{"formula": "gamma-germanium nitride", "case": "based on the r2SCAN crystal structure", "xc": "HISS", "calculated Eg (direct) [eV]": 4.11}
{"formula": "corundum-type chromia", "xc": "PET-OMATPES (a learned potential that was trained on r²SCAN), at its own relaxed structure and not DFT's", "atomic volume [A^3/atom]": 10, "measured": "volume = 9.64 Å³/atom (diffraction)"}
{"formula": "potassium metaborate", "sg": "R-3c", "xc": "PET-OMat (a learned potential that was trained on PBE), at its own relaxed structure and not DFT's", "atomic volume [A^3/atom]": 15, "measured": "volume = 14.37 Å³/atom (diffraction)"}
{"formula": "calcium titanium silicate", "sg": "C2/c", "xc": "revPBE", "calculated Eg (direct) [eV]": 3.03}